Task: estimate the MACE-MPA-0 (machine-learned potential) result for Ti5NiBSi2 (space group No. 38).
Answer: modulus of rigidity (Hill average) 88.62 GPa, polycrystalline Young's modulus (Hill) 222.2 GPa, ω_max(Γ) of the simulation cell 462.6 cm⁻¹, mixing energy relative to Ti6BSi2 and Ni6BSi2 in the P-62m structure -46.84 meV/atom, Poisson's ratio from the Hill-averaged bulk and shear moduli 0.254 and polycrystalline longitudinal sound velocity 7.428 km/s

Task: estimate the r2SCAN+rVV10 result for Ga2NAs (space group No. 31).
Answer: electronic DOS in a window of about ±0.2 eV centered on the Fermi energy 0.023 states/eV per atom

Task: estimate the PET-OMat-S (machine-learned potential) result for a Bi dopant on a Te site in SnPbTe2 (space group No. 166) (substituted fraction x = 1/14).
Answer: energy of substitution 1.1 eV

Task: estimate the rev-vdW-DF2 result for Cs2YAgF6 (space group No. 225).
Answer: calculated Eg (direct) 3.389 eV

Task: estimate the PET-OMAD-S+D3(BJ) (machine-learned potential) result for SnGeSSe3 (space group No. 8).
Answer: lowest optical phonon frequency at Γ (imaginary shown as negative) 66.19 cm⁻¹

Task: estimate the DFT-PBEsol result for CsRb3H4 (space group No. 221).
Answer: average high-frequency dielectric constant 3.045

Task: estimate the DFT (r2SCAN) result for P substituting for S (site 1 of 3) in Mo2S3Se (space group P3m1) (1 in 12).
Answer: calculated largest eigenvalue gap in the neighborhood of the Fermi level 0.546 eV and calculated gap between the highest occupied and lowest unoccupied levels 0.000 eV
In the lab, Mo2S3Se (alloy, P63/mmc) shows an optical gap of 1.79 eV (1 layer, photoluminescence).

Task: estimate the DFT-PBE result for the (11-20) wurtzite CdTe surface (space group No. 186) (slab thickness = 11.7 Å).
Answer: average nearest-neighbor distance ⟨dNN⟩ 2.820 Å, slab thickness d between the centres of the outermost atoms 9.706 Å and minimum interatomic distance 2.781 Å

Task: estimate the DFT-PBE result for the (010) VRuO4 surface (space group No. 14) (slab thickness = 9.5 Å).
Answer: electronic DOS in a window of about ±0.2 eV centered on the Fermi energy 0.631 states/eV per atom

Task: estimate the rev-vdW-DF2 result for a two-dimensional (2D) nanosheet of InGaS2 (space group No. 160) (2L).
Answer: cleavage energy 0.3 J m⁻²

Q: What does DFT-PBE give for Rh3Te2 (space group Cmcm)?
A: The electronic DOS in a window of about ±0.4 eV centered on the Fermi energy is 0.638 states/eV per atom.

Task: estimate the DFT-PBEsol result for SrCaSnPbO6 (space group No. 82).
Answer: crystallographic density Dx 6.700 g cm⁻³, average nearest-neighbor distance ⟨dNN⟩ 2.159 Å, unit-cell parameter a 5.698 Å, unit-cell edge length c 8.391 Å, mean interatomic distance between tin and its 6 nearest neighbouring atoms 2.057 Å and mean interatomic distance between lead and its 6 nearest neighbouring atoms 2.152 Å

Q: What does PET-OMAD-S (machine-learned potential) give for neutral antisite Se on the S sublattice in Pt3S2Se4 (space group No. 12) (27-atom cell, μi = μi(pure element)) (remark: doubtful: it includes the strain energy of another functional's geometry)?
A: The defect formation enthalpy ΔHf is 0.0 eV.

Task: estimate the PET-OMat-S (machine-learned potential) result for Si2GeC (space group P-4m2).
Answer: modulus of rigidity (Hill average) 51.94 GPa, polycrystalline Young's modulus (Hill) 135.2 GPa, Poisson's ratio from the Hill-averaged bulk and shear moduli 0.302, polycrystalline longitudinal sound velocity 6.931 km/s, transverse acoustic velocity vT in polycrystalline form 3.693 km/s and elastic-constant Debye temperature TD 494.3 K

Task: estimate the SevenNet-0 (machine-learned potential) result for a Sn dopant on a Bi site (site 1 of 2) in GeBi2Sb2Te7 (space group No. 156) (substituted fraction x = 1/6) (remark: doubtful: it includes the strain energy of another functional's geometry).
Answer: energy of substitution 0.0 eV

Task: estimate the DFT-PBEsol result for the (001) CrB-type ScSi surface (space group No. 63) (slab thickness = 9.1 Å).
Answer: average nearest-neighbor distance ⟨dNN⟩ 2.560 Å, slab thickness d between the centres of the outermost atoms 7.532 Å and minimum interatomic distance 2.362 Å

Task: estimate the DFT-PBE result for a neutral Al vacancy defect in cubic AlSb (periodic cell with 32 atoms) (remark: doubtful).
Answer: total spin moment per cell 0.078 Bohr magnetons and largest atomic spin magnetic moment 0.002 Bohr magnetons

Task: estimate the WC result for the (100) BaSrSi4 surface (space group No. 119) (slab thickness = 9.0 Å) (remark: doubtful: it includes the strain energy of another functional's geometry).
Answer: surface energy 0.9 J m⁻²

Task: estimate the DFT (LDA) result for a Pb dopant on a Ga site in MAX-phase Ti2CGa (25% Pb doping).
Answer: electronic DOS in a window of about ±0.4 eV centered on the Fermi energy 0.401 states/eV per atom

Q: What does DFT-PBE give for a neutral Pt vacancy defect (site 1 of 6) in Pt8Ge3Si5 (space group No. 6) (32-atom cell, μi = μi(pure element))?
A: The defect formation enthalpy ΔHf is 1.6 eV.

Task: estimate the DFT-PBE result for the (010) TiAlAs surface (space group No. 43) (slab thickness = 4.4 Å).
Answer: electronic DOS in a window of about ±0.2 eV centered on the Fermi energy 0.759 states/eV per atom

Q: What does DFT-PBE give for the (001) epsilon-Ti2N surface (space group No. 136) (slab thickness = 7.5 Å) (remark: doubtful: it includes the strain energy of another functional's geometry)?
A: The surface energy is 2.7 J m⁻².

Task: estimate the DFT-PBEsol result for TiSiC2 (space group No. 186) (remark: without LO-TO splitting).
Answer: ω_max(Γ) 792 cm⁻¹

Q: What does optB88-vdW give for the (001) MoPt2 surface (space group No. 71) (slab thickness = 12.4 Å)?
A: The electronic DOS in a window of about ±0.2 eV centered on the Fermi energy is 0.844 states/eV per atom.

Q: What does PET-OMat-S (machine-learned potential) give for a neutral Se vacancy (site 1 of 3) in TaWSSe3 (space group P3m1) (24-atom cell, from the pure elements) (remark: doubtful: it includes the strain energy of another functional's geometry)?
A: The defect formation enthalpy ΔHf is 2.3 eV.

Task: estimate the DFT-PBEsol result for the (100) BaFe2PAs surface (space group No. 107) (slab thickness = 5.8 Å) (remark: doubtful).
Answer: workfunction 3.7 eV

Q: What does HSEsol give for the (11-20) Cd2SeTe surface (space group No. 156) (slab thickness = 4.4 Å)?
A: The EA is 3.2 eV.

Task: estimate the DFT (LDA) result for Hg4ZnTe5 (space group No. 119) (remark: doubtful: it includes the strain energy of another functional's geometry).
Answer: formation energy per atom -0.2 eV/atom

Q: What does DFT-PBE give for Ga3NAs2 (space group No. 8)?
A: The average volume per atom is 19 Å³/atom.

Task: estimate the PBE+D3 result for Si6C3Sn2Ge (space group No. 8) (remark: doubtful: it includes the strain energy of another functional's geometry).
Answer: mixing energy relative to Si2CSn and Si2CGe in the R3m structure -3.572 meV/atom

Task: estimate the DFT-PBE result for CdMgZnO3 (space group Cm).
Answer: effective mass of electrons 0.20 m₀

Q: What does PBE+D3(BJ) give for a neutral W vacancy defect in WMoSe3Te (space group No. 156) (24-atom cell, μi = μi(pure element))?
A: The defect formation enthalpy ΔHf is 3.2 eV.